GaBNSb (Pmm2) / PET-MAD-S 1.6 (machine-learned potential) / lowest zone-center optical phonon frequency (negative if imaginary) -45.28 cm^-1
VNbSi4 (P2) / GGA-PBE / ΔE_f -0.49 eV/atom
Na2ThF6 (P-62m) / GGA-PBEsol / lowest zone-center optical phonon frequency (negative if imaginary) -50.50 cm^-1 / average ε_∞ 2.400 / n_avg (long-wavelength limit, mean over directions) 1.549 / optical birefringence (extraordinary minus ordinary) 0.055
ScInCu2O4 (P2/m) / GGA-PBEsol (remark: without LO-TO splitting) / ω_max(Γ) 671 cm^-1
MgCaF4 (Cmmm), uniaxial strain ∥ [100]: +3.6%, transverse dimensions constant / GGA-PBE / static dielectric constant κ 6.5
spinel nickel(II) chromite (Fd-3m), -0.75% uniaxial strain parallel to [001] / GGA-PBEsol / average DOS within approximately ±0.4 eV of the Fermi level 0.515 states/eV per atom / spin polarisation in the vicinity of the Fermi level 97.49 % / maximum atom-resolved spin moment 2.243 μ_B / E_strained − E_unstrained 0.146 meV/atom / longitudinal stress in uniaxial tension (+) or compression (−) -0.668 GPa [measured: unstrained NiCr2O4 (Fddd): ordered moment 1.83 μB (for Ni, 2 K, neutron powder diffraction)]
Mo3S4Te2, nanosheet, uniaxial ε = +1.6% along the shortest lattice translation / GLLB-SC / computed direct band gap 2.085 eV
ZrHf3C4 (Pm-3m) / GGA-PBEsol / K_0 251 GPa
GaBAsSb (P3m1) / PET-MAD-S 1.6 (machine-learned potential) (remark: doubtful: it relaxed to a cell whose proportions differ from the given one's by over 8%) / lowest zone-center optical phonon frequency (negative if imaginary) 29.42 cm^-1
GeSi2C2Sn (P3m1) / rev-vdW-DF2 / unit-cell parameter a 3.096 Å / c-axis lattice parameter 11.09 Å / density 4.896 g/cm³ / average nearest-neighbor distance 2.053 Å
Pt2Ni2SiGe3 (Pm) / GGA-PBE / average DOS within approximately ±0.2 eV of the Fermi level 0.320 states/eV per atom
In4PAsSb2 (R3m), +4.5% shear strain between [1-100] and [0001] / GGA-PBE / computed band-gap energy 0.00 eV
CuCoTa2 (P4/mmm) / PET-OMat-S (machine-learned potential) / ΔE_f 0.00 eV/atom
Al2PAs (P-4m2), +2.4% biaxial strain parallel to (001), zero out-of-plane strain / GGA-PBE / lowest zone-center optical phonon frequency (negative if imaginary) 127.6 cm^-1 / average ε_∞ 9.069
NbWCN (P3m1) / GGA-PBEsol / ΔE_f -0.71 eV/atom
SiO2 (C2221), -3% biaxial strain in the (100) plane / r²SCAN / unit-cell parameter a 4.882 Å / unit-cell edge length b 8.579 Å / c-axis lattice parameter 7.958 Å / density 2.395 g/cm³ / average nearest-neighbor distance 1.604 Å / shortest bond length from Si to its first coordination sphere 1.596 Å [measured: SiO2 (C2221): a = 5.034, b = 8.755, c = 8.212 Å (diffraction, on the paper's own axes); unstrained SiO2 (α-tridymite, C2221): density 2.26 g/cm³ (natural mineral)]
Sn5Ge3 (Cm), ordered, space group Cm, 62% unlike pairs / GGA-PBEsol / ΔE_f 0.05 eV/atom
2H-aluminum monophosphide / r²SCAN+D3(BJ) / lowest zone-center optical phonon frequency (negative if imaginary) 110.1 cm^-1 / average ε_∞ 7.372 [measured: AlP (F-43m): electronic permittivity 7.5 (300 K)]
silicon ditelluride (I-42d) / rev-vdW-DF2 / harmonic mean of the directional hole effective masses 0.360 mₑ
orthorhombic ZnSb (Pbca) / PET-OMat-S (machine-learned potential) / ΔE_f -0.02 eV/atom [measured: formation enthalpy -3.6 kcal/mol (298 K)]
ZnMnS2 (Cm) / LDA / ΔE_f -0.79 eV/atom
Ge2SbInTe5 (P3m1) / rVV10 / density 5.967 g/cm³ / average nearest-neighbor distance 2.971 Å / unit-cell parameter a 4.318 Å / c-axis lattice parameter 35.15 Å / ⟨d_NN⟩ (In site, 3-fold coordination) 2.921 Å [measured: Ge2SbInTe5 (trigonal, P-3m1): density 6.4356 g/cm³ (X-ray density from lattice parameters)]
hcp elemental iron / SevenNet-l3i5 (machine-learned potential) / average volume per atom 10.3 Å^3/atom [measured: Fe (Im-3m): volume 11.73 Å³/atom (diffraction)]
Cu2ScAlO4 (P-3m1) / SevenNet-l3i5 (machine-learned potential) / average volume per atom 11.6 Å^3/atom
Mo3WS8 (Pmm2), cell parameters taken from WMo3Se8 / HSE / computed band-gap energy 0.93 eV
PbCd3Se4 (R3m) / SevenNet-0 (machine-learned potential) / K_0 38 GPa
Al4AsP3 (P-43m) / GFN1-xTB (tight binding) / empirical-model Hv 5.400 GPa / isotropic aggregate V_P 6.628 km s⁻¹ / speed of sound (shear waves, polycrystal) 3.659 km s⁻¹ / θ_D from elastic constants 437.0 K
Mn4PrCaO7 (C2) / PBE+U / ΔE_f -2.41 eV/atom
cadmium diarsenate (Fd-3m) / PBE+D3 (remark: doubtful: it includes the strain energy of another functional's geometry) / ΔE_f -1.04 eV/atom
cubic perovskite rubidium cadmium trichloride, cell parameters taken from CsCdCl3 / PW91 / computed direct band gap 2.196 eV
TiSiC2 (R3m) / PET-MAD-S 1.6 (machine-learned potential) / lowest zone-center optical phonon frequency (negative if imaginary) 196.1 cm^-1
MoW3O8 (Imm2) / rev-vdW-DF2 / ΔE_f -2.08 eV/atom